Calculated properties

formula & space group & case & theory & remark & result & expt. \\
\hline
PtSi & Pnma & (201) surface plane, outer planes as cut: Pt/Si/Pt/Si at depths of 0.0/0.1/0.3/0.6 Å, axes: 5.7 × 3.6 × 6.0 Å & rev-vdW-DF2 & not checked against measurements & work function Φ 5.26 eV & PtSi (Pnma): work function = 4.97 eV \\
Al$_{3}$Sc & - & (221) surface plane, L12 structure, unreconstructed, vicinal to (111), second lowest-energy edge termination in PBEsol at midway chemical potentials, whose least coordinated atom is Al with 7 neighbours, with 0.33 fewer Sc atoms per period than the crystal and its terraces would have & DFT (PBEsol) & not checked against measurements & work function Φ 4.16 eV & - \\
PtAl$_{2}$ & Fm$\bar{3}$m & (221) surface plane, outer planes as cut: Pt/Al2/Pt/Al2 at depths of 0.0/0.5/1.0/1.5 Å & r2SCAN+rVV10//rev-vdW-DF2 & not checked against measurements & work function Φ 4.42 eV & - \\
Ni2Si & Pnma & (101) surface, outer planes as cut: Ni/Ni/Si/Ni at depths of 0.0/0.1/0.3/0.6 Å, axes: 5.0 × 3.7 × 7.0 Å & RPBE//rev-vdW-DF2 & not checked against measurements & work function Φ 4.50 eV & Ni2Si (Pnma): work function = 4.94 eV \\
Cl-covered Ru(0001) surface at θ = 0.25 ML & - & - & DFT (PBEsol) & the added element's arrangement is assumed & work function Φ 4.73 eV & - \\
Ir & Fm$\bar{3}$m & (553) surface plane, unreconstructed, vicinal to (111) & r2SCAN+rVV10 on rescaled PBEsol geometries & not checked against measurements & work function Φ 5.32 eV & Ir (fcc, Fm-3m): work function = 5.27 eV (298 K) \\
RhSi & Pnma & (111) surface plane, outer planes as cut: Si/Rh/Rh/Si at depths of 0.0/0.8/1.1/1.9 Å, axes: 5.6 × 3.1 × 6.4 Å & optB88-vdW//rev-vdW-DF2 & not checked against measurements; the surface reconstructs far from this termination & work function Φ 4.97 eV & - \\
Ta(110) with one in four surface atoms substituted by Pd & - & - & r2SCAN+rVV10 & the added element's arrangement is assumed & work function Φ 4.55 eV & - \\
Ni$_{2}$Al$_{3}$ & P$\bar{3}$m1 & (0001) surface plane, outer planes as cut: Ni/Al/Ni/Al at depths of 0.0/0.7/1.4/2.4 Å, axes: 4.0 × 4.0 × 4.9 Å & rev-vdW-DF2 & not checked against measurements & work function Φ 4.82 eV & - \\
IrSi & Pnma & (111) surface plane, outer planes as cut: Ir/Si2/Ir/Si at depths of 0.0/0.1/0.2/0.5 Å, axes: 5.6 × 3.3 × 6.3 Å & rev-vdW-DF2 & not checked against measurements & work function Φ 5.05 eV & IrSi (Pnma): work function = 5.08 eV (photoemission in UHV) \\
Rh & Fm$\bar{3}$m & (111) cleavage with N occupying interstitial sites on the fracture plane, 4.0 N per nm² or 1 per 4 primitive cells of the plane, neutral cell, cut between atomic planes 2.19 Å apart, with N on the relaxed surface after cleaving & r2SCAN meta-GGA & - & work function Φ (of the face with N) 5.63 eV & - \\
Cu & Fm-3m & (465) surface, unreconstructed, vicinal to (111) & LDA on rescaled PBEsol geometries & not checked against measurements & work function Φ 5.00 eV & Cu (Fm-3m): work function = 4.8 eV (surface before alkali metal deposition) \\
CuAl$_{2}$ & I4/mcm & (211) surface plane, outer planes as cut: Al/Cu/Cu/Al at depths of 0.0/0.2/1.4/1.6 Å, axes: 6.0 × 6.0 × 4.9 Å & r2SCAN+rVV10//rev-vdW-DF2 & not checked against measurements; the surface reconstructs far from this termination & work function Φ 4.54 eV & - \\
CoSi$_{2}$ & - & (331) surface plane, fluorite structure, unreconstructed, terrace ending in a whole Si-Co-Si layer, vicinal to (111), second lowest-energy edge termination in PBEsol at midway chemical potentials, whose least coordinated atom is Si with 4 neighbours, with 1 more Si atom per period than the crystal and its terraces would have & r2SCAN+rVV10 on rescaled PBEsol geometries & not checked against measurements & work function Φ 5.37 eV & - \\
ZrSi$_{2}$ & Cmcm & (010) surface plane, outer planes as cut: Si2/Zr/Si/Si at depths of 0.0/2.1/2.9/4.5 Å, axes: 3.7 × 14.8 × 3.7 Å & rev-vdW-DF2 & not checked against measurements & work function Φ 5.40 eV & ZrSi2 (Cmcm): work function = 3.8 eV (298 K) \\
clean W(110) & - & - & PBEsol on r2SCAN+rVV10 geometries & - & work function Φ 4.92 eV & - \\
MoSi$_{2}$ & I4/mmm & (101) surface plane, outer planes as cut: Si/Mo/Si/Si at depths of 0.0/1.0/2.0/3.0 Å, axes: 3.2 × 3.2 × 7.9 Å & rev-vdW-DF2 & not checked against measurements & work function Φ 5.15 eV & MoSi2 (I4/mmm): work function = 4.73 eV \\
TiSi & Pnma & (111) surface plane, outer planes as cut: Si/Ti/Ti/Si at depths of 0.0/0.3/0.5/0.8 Å, axes: 6.5 × 3.6 × 5.0 Å & r2SCAN+rVV10//rev-vdW-DF2 & not checked against measurements & work function Φ 4.18 eV & - \\
ZrAl$_{3}$ & I4/mmm & (103) surface plane, outer planes as cut: Al/Al/Al/Zr at depths of 0.0/0.4/0.8/1.2 Å, axes: 4.0 × 4.0 × 17.3 Å & RPBE//rev-vdW-DF2 & not checked against measurements & work function Φ 4.16 eV & ZrAl3 (phase not stated): work function = 3.31 eV (1400 K, approximate) \\
CuAl & C2/m & (110) surface plane, outer planes as cut: Al/Al/Al/Cu at depths of 0.0/0.5/0.9/1.4 Å, axes: 12.1 × 4.1 × 6.9 Å & r2SCAN+rVV10//rev-vdW-DF2 & not checked against measurements; the surface reconstructs far from this termination & work function Φ 4.34 eV & - \\
Pt$_{2}$Si & I4/mmm & (101) surface plane, outer planes as cut: Pt/Pt/Si/Pt at depths of 0.0/1.7/2.5/3.3 Å, axes: 4.0 × 4.0 × 6.0 Å & rev-vdW-DF2 & not checked against measurements & work function Φ 4.73 eV & Pt2Si (I4/mmm): work function = 5.6 eV \\
HfSi & Pnma & (201) surface plane, outer planes as cut: Hf/HfSi/Si/Si at depths of 0.0/0.6/1.2/1.5 Å, axes: 6.9 × 3.8 × 5.2 Å & optB88-vdW//rev-vdW-DF2 & not checked against measurements & work function Φ 4.44 eV & - \\
NiSi & Pnma & (100) surface plane, outer planes as cut: Ni/Ni/Si/Si at depths of 0.0/0.1/1.0/1.7 Å, axes: 5.2 × 3.4 × 5.6 Å & RPBE//rev-vdW-DF2 & not checked against measurements & work function Φ 4.56 eV & NiSi (Pnma): work function = 4.82 eV \\
Rh2Si & Pnma & (102) surface, outer planes as cut: Rh/Rh/Rh/Rh at depths of 0.0/0.4/0.6/0.7 Å, axes: 5.5 × 3.9 × 7.4 Å & RPBE//rev-vdW-DF2 & not checked against measurements & work function Φ 4.41 eV & - \\